{"compound": "TiNi3", "space_group": "P21/m", "method": "MEAM (force field)", "mean atomic volume [Å³/atom]": 12, "experiment": "TiNi3 (P63/mmc): volume 11.67 Å³/atom (diffraction)"}
{"compound": "AgFe2GaTe4", "space_group": "P1", "method": "PET-OMat-S (machine-learned potential)", "remark": "not the ground state", "B0 [GPa]": 39}
{"compound": "MgBe7S5Se3", "space_group": "P3m1", "method": "r2SCAN+rVV10", "effective mass of electrons [mₑ]": 0.51}
{"compound": "MoSi2", "space_group": "P4/mmm", "system": "on the lattice of FeSi2", "method": "MVS", "computed band-gap energy [eV]": 0.0}